Calculated properties

Task: estimate the r2SCAN result for orthorhombic IrRhCa(112) surface [Cmcm, no. 63].
Answer: work function 3.32 eV

Q: What does HSE06 give for tetragonal Ga2ZnGeP4 [I-42m, no. 121]?
A: The complexity factor of the electrons in HSE06 is 4.3, the electron mass in HSE06, in the lightest direction is 0.35 mₑ, the electron mass in HSE06, in the heaviest direction is 0.73 mₑ, the least vertical distance from the electrons' band to the next, near its edge, in HSE06 is 0.15 eV, the assured complexity factor of the electrons in HSE06 is 4.2 and the assured density-of-states mass of the electrons in HSE06 is 1.41 mₑ.

Q: What does r2SCAN+rVV10 give for orthorhombic ErSi [Pnma, no. 62]?
A: The highest plasma frequency is 5.49 eV and the ratio of the highest to the middle plasma frequency is 2.0.

Q: What does r2SCAN give for Pt3SeS2 [P42/mmc]?
A: The formation energy is -0.48 eV/atom.

Q: What does r2SCAN give for Ba3TeO6 [P21/c]?
A: The volume is 16.5 Å³/atom.

Task: estimate the r2SCAN+rVV10 result for orthorhombic SnGeS2 [Cmcm, no. 63].
Answer: magnetic moment 0.00 μB/atom

Q: What does HSE06 give for rhombohedral Cs4B6Bi5Sb6 [R3, no. 146]?
A: The volume is 36.3 Å³/atom.

Q: What does r2SCAN give for BaSiO3 [R-3m]?
A: The volume is 11.8 Å³/atom.

Q: What does r2SCAN+rVV10 give for orthorhombic HgTl2S4 [Pnma, no. 62]?
A: The magnetic moment is 0.00 μB/atom.

Q: What does rev-vdW-DF2 give for rhombohedral Ag2PtLi2 [R-3m, no. 166]?
A: The magnetic moment is 0.00 μB/atom.

Task: estimate the r2SCAN+rVV10 result for monoclinic AlH2SICl2 [P21, no. 4].
Answer: calculated band gap 4.69 eV

Q: What does r2SCAN+rVV10 give for α-AgMgSb (temperature: 300)?
A: The lattice thermal conductivity along c at 300 K by the Boltzmann equation in r2SCAN is 0.57 W/(m K).
Experiment gives it a thermal conductivity of 0.85 W/(m K) (300 K, less the electrons' part, fit to measured lattice thermal conductivity).

Q: What does r2SCAN give for Sc3Se2S2 [C2/m]?
A: The magnetic moment is 0.00 μB/atom.

Q: What does r2SCAN give for orthorhombic Ti3ZnBi2Sr2O12(110) surface [Cmm2, no. 35]?
A: The surface energy is 1.01 J/m2.

Task: estimate the r2SCAN's bands fitted to HSE06's (with spin-orbit coupling) result for rhombohedral BiLiSe2 [R-3m, no. 166] (temperature: 300, bands: hse06, carriers: holes, doping: 19).
Answer: band gap of the bands used, in HSE06 with spin-orbit coupling 0.83 eV

Q: What does r2SCAN give for Bi2OSe2 [P4/nmm]?
A: The volume is 24.3 Å³/atom.

Task: estimate the r2SCAN result for rhombohedral InLaN2 [R-3m, no. 166].
Answer: magnetic moment 0.00 μB/atom

Q: What does r2SCAN give for orthorhombic ZnNi6Co2 [Immm, no. 71]?
A: The density is 9.15 g/cm³, the energy above competing phases is 49 meV/atom, the cohesive energy is 4.31 eV/atom and the states at Fermi level is 0.77 per eV per atom.

Q: What does r2SCAN give for orthorhombic In2HgPtPd2 [Pmc21, no. 26]?
A: The formation energy is -0.42 eV/atom.

Q: What does r2SCAN give for the (120) surface of Pt5HgZn4 [P4/m]?
A: The work function is 4.63 eV.

Q: What does HSE06 give for orthorhombic GaLiO2 [Pmc21, no. 26]?
A: The calculated least direct gap is 4.94 eV, the density is 4.23 g/cm³ and the energy above competing phases is 8 meV/atom.
In the lab, GaLiO2 (orthorhombic, Pna21) shows a band gap of 5.6 eV. In the lab, GaLiO2 (phase not stated) shows a density of 4187 kg/m³ (single crystal, orthorhombic 2mm).

Q: What does r2SCAN give for monoclinic NbZr2LuO8(51-2) surface [C2, no. 5]?
A: The surface energy is 1.27 J/m2.

Q: What does HSE06 give for omeiite (OsAs2) [Pnnm]?
A: The calculated least direct gap is 1.59 eV.

Q: What does r2SCAN give for orthorhombic Ni3MnZr2Sb3 [Imm2, no. 44]?
A: The magnetic moment is 0.00 μB/atom.

Task: estimate the r2SCAN result for cubic Al2CsI6F(111) surface [Pa-3, no. 205] (remark: perhaps lowered by a distortion).
Answer: surface energy 0.04 J/m2

Q: What does r2SCAN+rVV10 give for tetragonal AlAgTe2 [P-4m2, no. 115]?
A: The formation energy is -0.37 eV/atom.

Task: estimate the revTPSS result for cubic ZnNi2Nb [Fm-3m, no. 225].
Answer: magnetic moment 0.00 μB/atom

Q: What does r2SCANh give for La3CI6 [P-1]?
A: The calculated band gap is 1.23 eV.

Task: estimate the r2SCAN+rVV10 result for rhombohedral MoB2S4 [R3m, no. 160] (temperature: 400, grain: 100).
Answer: lattice thermal conductivity along c at 400 K by the Boltzmann equation in r2SCAN 2.20 W/(m K)

Task: estimate the r2SCAN result for monoclinic Al4Ga4OsRu3 [C2, no. 5].
Answer: density 8.79 g/cm³, energy above competing phases 9 meV/atom and cohesive energy 4.96 eV/atom

Task: estimate the r2SCAN result for hexagonal NbTi3N4 [P63/mmc, no. 194].
Answer: formation energy -1.79 eV/atom

Task: estimate the r2SCAN result for monoclinic Y4Si3H4Br4F10 [C2/m, no. 12].
Answer: density 3.59 g/cm³ and cohesive energy 4.81 eV/atom